Computed values

crystal & symmetry & system & method & volume [Å³/atom] & lab value \\
\hline
HfN$_{5}$V$_{4}$ & Immm, #71 & - & MACE-MPA-0 (machine-learned potential) & 9.4 & - \\
ordered Sn$_{1.5}$Si$_{0.5}$C$_{3}$ & R3m, #160 & - & LDA & 12.8 & - \\
PdPt2Ni & Pmmm & - & PBE & 14.5 & - \\
10H-SZn & P6$_{3}$mc, #186 & at 4.5 GPa & PBE & 19.0 & SZn (10-layer polytype, P63mc) at ambient pressure: volume = 19.76 Å³/atom (diffraction) \\
B2 YRh & Pm-3m & at 8 GPa & r²SCAN & 18.8 & YRh (Pm-3m) at ambient pressure: volume = 19.77 Å³/atom (diffraction) \\
NbO$_{4}$V & Cmmm, #65 & -1% uniaxial strain along [100] & CHGNet 0.3.0 (machine-learned potential) & 11.5 & - \\
GaN$_{2}$Y & P3m1, #156 & - & PBE & 15.1 & - \\
O$_{4}$SnZn$_{2}$ & Pbam, #55 & -0.5% biaxial strain in the (001) plane & PET-OMAD-S (machine-learned potential) & 11.5 & - \\
fcc Ru & - & - & PBE & 13.9 & Ru (P63/mmc): volume = 13.57 Å³/atom (diffraction) \\
Sb & Pm$\bar{3}$m, #221 & - & AM05 & 29.0 & volume = 31.55 Å³/atom (diffraction) \\
ordered TiSi$_{0.5}$Ge$_{0.5}$ & Pmmm, #47 & - & r²SCAN & 15.2 & - \\
ordered Ge$_{0.875}$Sn$_{0.125}$ & P3m1, #156 & - & PBE & 25.4 & - \\
CH & P$\bar{3}$m1, #164 & - & LDA & 6.1 & - \\
D022 Al$_{3}$Zr & - & - & SCAN & 17.4 & - \\
LiNb2AgO6 & R32 & -1% uniaxial strain along [0001] & PBEsol & 11.3 & - \\
ordered AlAs$_{0.5}$Sb$_{0.5}$ & P3m1, #156 & - & PBEsol & 26.0 & - \\